How well do first-principles methods describe D024 ZrPd3 (P63/mmc)?

Lattice constant c. Calculations give 9.128 Å with DFT-LDA, 9.254 Å with r2SCANh, 9.282 Å with r²SCAN, 9.225 Å with MS2, 9.226 Å with PBE+D3, 9.268 Å with optB86b-vdW, 9.197 Å with GGA-PBEsol, 9.279 Å with rev-vdW-DF2, 9.518 Å with BLYP, 9.408 Å with BEEF-vdW, 9.343 Å with GGA-PBE, 9.268 Å with HSE, 9.417 Å with RPBE and 9.264 Å with PBE0. Measurements give 9.235 Å.

Volume. Calculations give 15.77 Å³/atom with MS2, 15.74 Å³/atom with r2SCAN0, 15.64 Å³/atom with GGA-PBEsol, 15.46 Å³/atom with revPBE+D3, 15.25 Å³/atom with DFT-LDA, 15.91 Å³/atom with HSE, 16.43 Å³/atom with MACE-MPA-0 (machine-learned potential), 15.77 Å³/atom with OFR2, 16.34 Å³/atom with GGA-PBE, 15.87 Å³/atom with HISS, 16.01 Å³/atom with rev-vdW-DF2, 16 Å³/atom with r²SCAN, 15.92 Å³/atom with PBE0 and 16.29 Å³/atom with r2SCAN-L. In the lab it is 15.74 Å³/atom (diffraction).

Lattice constant a. Calculations give 5.611 Å with r2SCAN+D3, 5.63 Å with r2SCAN+D4, 5.632 Å with r2SCANh, 5.68 Å with r2SCAN-L, 5.556 Å with DFT-LDA, 5.631 Å with HSE, 5.612 Å with revTPSS, 5.603 Å with GGA-PBEsol, 5.684 Å with GGA-PBE, 5.543 Å with HSE06+D3, 5.646 Å with r²SCAN, 5.72 Å with BEEF-vdW, 5.618 Å with OFR2 and 5.635 Å with PBE0. Experiment gives 5.612 Å and 5.623 Å (TiNi3 type).

Formation energy. Calculations give -0.83 eV/atom with GGA-PBE, -0.853 eV/atom with PET-OMAD-S (machine-learned potential), -0.995 eV/atom with PBE0, -0.864 eV/atom with GGA-PBEsol, -0.808 eV/atom with rVV10, -0.853 eV/atom with r2SCAN+SOC, -0.861 eV/atom with vdW-DF3-opt2, -0.824 eV/atom with PET-OMat (a learned potential that was trained on PBE), at its own relaxed structure and not DFT's, -0.968 eV/atom with HSE, -0.851 eV/atom with MS2, -0.885 eV/atom with DFT-LDA, -0.806 eV/atom with RPBE, -0.856 eV/atom with PBE+D3 and -0.847 eV/atom with r²SCAN. Measurements give -337.6 kJ/mol, or -0.8747 eV/atom (formation enthalpy, powder, direct synthesis calorimetry).